First-principles data

crystal	symmetry	system	functional	remark	result	lab value
Sn<sub>3</sub>GeO<sub>8</sub>	Cmmm, No. 65	-	PET-OMAD-S (machine-learned potential)	-	volume 11.5 Å³/atom	-
rhombohedral Al<sub>4</sub>C<sub>3</sub>	-	biaxially strained by +1.5% in the (11-20) plane	DD-r²SCANH	-	calculated band gap 2.26 eV	unstrained Al4C3 (R-3m): band gap = 3.0 eV (approximate value)
Sn2Pb3Si3	R3m	-	DFT (r2SCAN)	without LO-TO splitting	top optical phonon 524 cm-1	-
Cd4S3Se	Cm	-	r²SCAN+D3(BJ)	-	mean electronic relative permittivity 5.646; long-wavelength refractive index (mean over directions) 2.376	CdSe0.25S0.75 (alloy, P63mc): refractive index = 2.32 (film, transmission)
TiCuIn	P6<sub>3</sub>/mmc, No. 194	-	DFT (r2SCAN)	-	energy of formation -0.15 eV/atom	-
Cd<sub>7</sub>S<sub>4</sub>Se<sub>3</sub>	R3m, No. 160	-	Stillinger-Weber (force field)	-	bulk modulus 58 GPa	-
CsLiHgF<sub>6</sub>	P312, No. 149	-	MS0	-	energy of formation -1.76 eV/atom	-
Ti<sub>3</sub>Pt<sub>3</sub>Ge<sub>2</sub>Si	I-4m2, No. 119	-	HSEsol	-	calculated band gap 1.63 eV	-